BLYP run on LaScAg₂F₈ in I4/mmm finished: bulk modulus B = 84 GPa
DFT-PBEsol run on ordered Zr₂.₅Ti₀.₅Si₂ in P4/m finished: electrical resistivity at 300 K = 38.0 uOhm cm
DFT (r2SCAN) run on Ba₂AgCuTe₂F₂ in P4̄m2 finished: one-third of the trace of the high-frequency dielectric tensor = 5.885, n_∞ (orientational average) = 2.426
DFT (r2SCAN) run on Sc₂Cd in Cmcm (remark: without LO-TO splitting) finished: highest phonon wavenumber at q = 0 (without LO–TO splitting) = 238 cm-1
DFT-PBEsol run on Nb3Sb in Pm-3n, at 2 GPa finished: Poisson's ratio from the Hill-averaged bulk and shear moduli = 0.294, longitudinal wave speed c_L in a polycrystal = 5.867 km/s, shear sound speed (polycrystalline) = 3.168 km/s, elastic Debye temperature θ_D = 403.6 K; vs experimental value: Nb3Sb (Pm-3n) at ambient pressure: Debye temperature 345 K (by calorimetry)
r2SCAN-L run on B₂NP in I4̄2d finished: harmonic mean of the directional hole effective masses = 0.844 mₑ
PET-OMat-S (machine-learned potential) run on ordered Ga₀.₅Al₀.₅N in R3m, -1% uniaxial deformation along [112̄0] finished: V/N = 11.1 Å³ per atom
DFT (r2SCAN) run on Nb2CuCS2 in P3m1 finished: D(E) averaged from about 0.2 eV below to about 0.2 eV above E_F = 0.247 states/eV per atom, Drude ħω_p (rms average over x, y and z) = 3.781 eV, basal-plane Drude plasma energy ħω_p = 4.508 eV, intraband plasma frequency ω_p (E ∥ c) = 1.500 eV, direction-averaged ρλ = 20.22 10⁻¹⁶ Ω m², product of resistivity and electron mean free path in the ab plane = 14.39 10⁻¹⁶ Ω m²
PBEsol+DMFT run on RuAl₅ in P4/mmm finished: maximum long-time d-shell magnetic moment in the paramagnetic phase = 0.038 μ_B, largest equal-time local magnetic moment of any d shell = 1.349 μ_B, quasiparticle mass enhancement = 1.021
HISS run on AgScI4 in I-4, at 3 GPa finished: calculated E_gap = 3.77 eV
r2SCAN+D3(BJ) run on ZrSnTe₄ in P2/m finished: lowest zone-center optical phonon frequency (negative if imaginary) = 30.33 cm-1
DFT (r2SCAN) run on Y₅InN₆ in P2/m, +0.8% (010) biaxial strain finished: V/N = 14.5 Å³ per atom
rigid-ion Morse (force field) run on Sr3Ca3GeO8 in C2/m finished: V/N = 15.4 Å³ per atom
hybrid DFT (HSE06) run on LaHf₂Ga₂ in I4/mmm finished: V/N = 23.6 Å³ per atom
WC run on Hf₂VAu in P4/mmm, at the lattice parameters of Ti₂VAu finished: calculated E_gap = 0.00 eV
DFT-PBEsol run on InScCu₂ in Immm finished: V/N = 15.8 Å³ per atom; vs experimental value: InScCu2 (Fm-3m): volume 16.09 Å³/atom (diffraction)